Task: estimate the TM result for tetragonal Zr5Se4 (I4/m, tetragonal).
Answer: volume 21.7 Å³/atom

Q: What does r²SCAN give for orthorhombic CsRb3Pt2Sb4 (Amm2, orthorhombic)?
A: The formation energy is -0.60 eV/atom.

Q: What does PBEsol give for Ta3Cr2Mo4 (P-3m1)?
A: The volume is 15.2 Å³/atom.

Q: What does PBEsol give for monoclinic Ca2Pd2InSn3 (Cm, monoclinic)?
A: The volume is 22.4 Å³/atom.

Q: What does PET-MAD-S 1.6 (machine-learned potential) give for tetragonal SrB2S4 (I4/m, tetragonal)?
A: The formation energy is -1.11 eV/atom.

Q: What does evGW0@r2SCAN give for monoclinic Ti2ZrSnS8 (P2/m, monoclinic)?
A: The computed smallest direct gap is 1.544 eV.

Task: estimate the r²SCAN result for tetragonal YSc2Ga2N5 (I4/mmm, tetragonal) (in the YSc2In2N5 lattice).
Answer: density of states within about 0.2 eV of the Fermi level 0.028 states/eV per atom

Q: What does LDA give for MgPb4S3Se2 (R3m) (remark: doubtful: it includes the strain energy of another functional's geometry)?
A: The formation energy is -0.52 eV/atom.

Q: What does PET-OMat-S (machine-learned potential) give for rhombohedral Ga4SbBi3 (R3m, rhombohedral) (under +3.38% shear between [1-100] and [0001])?
A: The energy relative to the unstrained cell is 2.092 meV/atom and the shear stress is 0.617 GPa.

Task: estimate the LAK result for monoclinic TeAsCl (C2/m, monoclinic).
Answer: hole mass (harmonic mean over directions) 0.542 m_e

Task: estimate the PBEsol result for LaIrCu (Imma).
Answer: volume 17.8 Å³/atom

Q: What does PET-OMAD-S (machine-learned potential) give for MgHgTe2 (Pmn21)?
A: The shear modulus (Hill average) is 8.52 GPa, the Young's modulus (Hill average) is 23.71 GPa, the Poisson's ratio (Hill average) is 0.392, the longitudinal speed of sound in a polycrystal is 2.861 km/s, the transverse speed of sound in a polycrystal is 1.204 km/s and the elastic Debye temperature is 125.2 K.

Q: What does r²SCAN give for Ni8AgAu3 (P-6m2)?
A: The volume is 13.2 Å³/atom.

Task: estimate the PBEsol result for trigonal W2Si (P-31m, trigonal) (+2% (0001) biaxial strain) (remark: doubtful: two programs disagree under PBEsol).
Answer: extinction coefficient at 589 nm 2.445

Task: estimate the rigid-ion Morse (force field) result for rhombohedral zinc metasilicate (ZnSiO3) (R-3c, rhombohedral).
Answer: lowest optical phonon at the zone centre (negative if imaginary) -131.1 cm⁻¹

In experiments on AuCu3 (Pm-3m), the formation enthalpy is -28.45 kJ/mol (quoted from Orr).
Q: What does OFR2 give for L12 AuCu3 (Pm-3m)?
A: The formation energy is -0.04 eV/atom.

In experiments on unstrained C3H3N7O3 (P-1), the volume is 10.86 Å³/atom (150 K, diffraction).
Task: estimate the rVV10 result for C3H3N7O3 (P-1) (-0.8% biaxial strain in the (100) plane).
Answer: volume 10.6 Å³/atom

Task: estimate the r²SCAN result for trigonal sodium hexafluoroiridate(IV) (Na2IrF6) (P-31m, trigonal) (at p = 7.5 GPa) (remark: doubtful: the run may have ended in a false, metastable or unconverged electronic or spin state).
Answer: volume 11.7 Å³/atom

Q: What does TASK give for rhombohedral MgB2GeO6 (R-3, rhombohedral)?
A: The onset of strong absorption (10 per μm) is 7.647 eV, the reflectance at 589 nm is 6.223 %, the refractive index at 589 nm is 1.665, the extinction coefficient at 589 nm is 0.000, the refractive index at 193 nm is 1.859 and the extinction coefficient at 193 nm is 0.000.

Q: What does MACE-MPA-0 (machine-learned potential) give for monoclinic CoCu4Al5 (C2/m, monoclinic)?
A: The lowest optical phonon at the zone centre (negative if imaginary) is 89.04 cm⁻¹.

Q: What does PET-OMat-S (machine-learned potential) give for orthorhombic K2SnHfSe4 (Cmmm, orthorhombic) (ordering with P2/m symmetry, 62% of pairs unlike)?
A: The energy relative to the P2/m order with 46% unlike pairs is 250.3 meV/atom.

Task: estimate the PBEsol result for monoclinic MgZnO2 (C2/m, monoclinic) (at p = 16 GPa).
Answer: volume 8.8 Å³/atom

Measurements on InSb (F-43m) at ambient pressure find a volume of 33.98 Å³/atom (diffraction).
Task: estimate the MACE-MPA-0 (machine-learned potential) result for rock-salt indium antimonide (at p = 1 GPa).
Answer: volume 28.0 Å³/atom

Q: What does HSE06 give for SrCaLa2CoTe2O12 (R3)?
A: The computed band gap is 3.95 eV.